First-principles data

| formula | symmetry | case | method | remark | V/N [Å³ per atom] | experiment |
|---|---|---|---|---|---|---|
| rhombohedral antimony | - | (0001) biaxial strain, ε = +2% | PBE+D3(BJ) | - | 30.4 | unstrained Sb (R-3m): volume = 30.14 Å³/atom (diffraction) |
| bct indium | - | - | revPBE | - | 28.0 | volume = 26.02 Å³/atom (diffraction) |
| LiSb3O8 | P21/c | - | DFT-PBEsol | - | 11.4 | volume = 11.20 Å³/atom (diffraction) |
| cinnabar-phase mercury selenide | - | - | PET-OMAD-S (machine-learned potential) | - | 22.9 | HgSe (F-43m): volume = 28.15 Å³/atom (diffraction) |
| Sn2GeSe6 | P-31m | at 3 GPa | PBE+D3(BJ) | - | 22.7 | - |
| ZnIn2Se4 | Aem2 | - | PBE+D3(BJ) | - | 27.0 | ZnIn2Se4 (I-4): volume = 26.60 Å³/atom (diffraction) |
| iron | No. 225 | - | AM05 | - | 9.8 | volume = 11.58 Å³/atom (diffraction) |
| AgInCuSn | Pm | +2.4% biaxial strain in the (001) plane | DFT-PBEsol | - | 19.4 | - |
| MnMgTe₂ | No. 164 | - | PET-OMat-S (machine-learned potential) | not the ground state | 25.8 | - |
| ideal beta-cristobalite silica | - | (110) biaxial strain, ε = +1% | non-SCC DFTB (tight binding) | - | 16.4 | unstrained SiO2 (Fd-3m): volume = 15.04 Å³/atom (diffraction) |
| Mo₄WS₁₀ | No. 8 | (100) biaxial strain, ε = +2% | GFN1-xTB (tight binding) | - | 17.9 | - |
| ZrHf₅CN₅ | No. 8 | [001] axis strained uniaxially by -1.6% | PET-OMat-S (machine-learned potential) | - | 11.8 | - |
| IrRh2 | P-3m1 | -0.8% biaxial strain in the (0001) plane | PET-MAD-S 1.6 (machine-learned potential) | - | 13.8 | - |
| Ga₆Cr₆Hf | No. 71 | - | DFT-PBE | - | 14.3 | - |
| niobium phosphide | No. 187 | (101̄0) biaxial strain, ε = -1.5% | DFT-r2SCAN | - | 15.7 | - |
| Nb₂SSe₃ | No. 187 | (0001) biaxial strain, ε = +0.5% | GFN1-xTB (tight binding) | - | 17.3 | - |